First-principles data

Compound  Symmetry  Case  experiment  Functional  Remark  Highest optical phonon frequency at Γ [cm-1]
NaO2F2  C2/m  -  -  AM05  without LO-TO splitting  1596
Bi5SbWO12  P1  +3% biaxial strain in the (010) plane  -  DFT (PBEsol)  without LO-TO splitting  804
ZrPdAuSn  F-43m  -  -  PET-MAD-S 1.6 (machine-learned potential)  without LO-TO splitting  139
SrCr2C2  I4/mmm  -1% biaxial strain in the (001) plane  -  PET-OMat-S (machine-learned potential)  without LO-TO splitting  592
MgSnPAs  I212121  -  -  r2SCAN meta-GGA  without LO-TO splitting  338
zinc-blende CdSe  F-43m  -  zone-centre TO phonon = 169 cm⁻¹ (zincblende, 300 K)  r2SCAN meta-GGA  without LO-TO splitting  163
BaCaSe2  R-3m  -  -  r2SCAN meta-GGA  without LO-TO splitting  207
HfMoNiSi2  I-4m2  on the lattice of HfCoNiSi2  -  HSE06 hybrid DFT  without LO-TO splitting  587
TlTeS  Cmcm  at 4.5 GPa  -  HISS  doubtful: it relaxed to a cell whose proportions differ from the given one's by over 8%; without LO-TO splitting  268
cadmium monosulfide  P63mc  -  CdS (F-43m): highest zone-centre phonon = 246 cm⁻¹ (film, 4.1 nm, 100 K, in situ resonant Raman)  DFT (PBEsol)  without LO-TO splitting  296
BaMgAu2Al2  P-3m1  -  -  DFT (PBEsol)  without LO-TO splitting  296
Nb3TiC4  Cmmm  -  -  DFT (PBEsol)  without LO-TO splitting  705
Mg2Sc2MoWO8  C2/m  -  -  HISS  not the ground state; without LO-TO splitting  666
Al2B4N3P3  C222  -1.5% uniaxial strain along [100]  -  r2SCAN meta-GGA  without LO-TO splitting  903
21R-carborundum  -  +3.6% uniaxial strain along [1-100], other dimensions held  unstrained SiC (3-layer polytype, F-43m): highest zone-centre phonon = 795 cm⁻¹ (Raman)  r2SCAN meta-GGA  without LO-TO splitting  939
Hf2GaBi3  P-4m2  -4.5% biaxial strain in the (001) plane, other dimensions held  -  PET-MAD-S 1.6 (machine-learned potential)  without LO-TO splitting  211
Al4P2AsSb  Amm2  +1.5% biaxial strain in the (001) plane  -  DFT (PBEsol)  without LO-TO splitting  402
EuPtSn2Si  I4mm  -  -  HSE06 hybrid DFT  without LO-TO splitting  367
CdCo2P2  I4/mmm  -  -  vdW-DF3-opt1  without LO-TO splitting  463
InGaSSe  P63mc  +2.25% shear strain between [1-100] and [0001]  -  rVV10  without LO-TO splitting  286
W4Ni3  P6/mmm  -  -  DFT (PBEsol)  without LO-TO splitting  378
W2MoSi  P42/mmc  -  -  PET-OMAD-S (machine-learned potential)  without LO-TO splitting  338
Ni3Ge  P63/mmc  -  -  HSE06 hybrid DFT  without LO-TO splitting  297
InAlN2  P-4m2  at 1.5 GPa  -  DFT (PBEsol)  without LO-TO splitting  636
InGa3P4  Pm  at 3 GPa  -  GFN1-xTB (tight binding)  without LO-TO splitting  375
FePd2Cu  P4/mmm  +0.75% uniaxial strain along [001]  -  r2SCAN meta-GGA  without LO-TO splitting  252
Cu2MgGeSe4  I-42m  -  -  DFT (PBEsol)  without LO-TO splitting  285
Ga3BP4  P-4m2  -  -  GFN1-xTB (tight binding)  without LO-TO splitting  574
rock-salt GaTe  Fm-3m  -3% uniaxial strain along [111], other dimensions held  unstrained GaTe (C2/m): highest zone-centre phonon = 284 cm⁻¹ (Raman scattering)  DFT-LDA  without LO-TO splitting  107
LiZrRhSi  F-43m  -  -  DFT (PBEsol)  without LO-TO splitting  429
Ba2CaTe3  P-3m1  -  -  r2SCAN meta-GGA  without LO-TO splitting  186
yttrium orthoscandate  P21/m  -  -  r2SCAN meta-GGA  without LO-TO splitting  630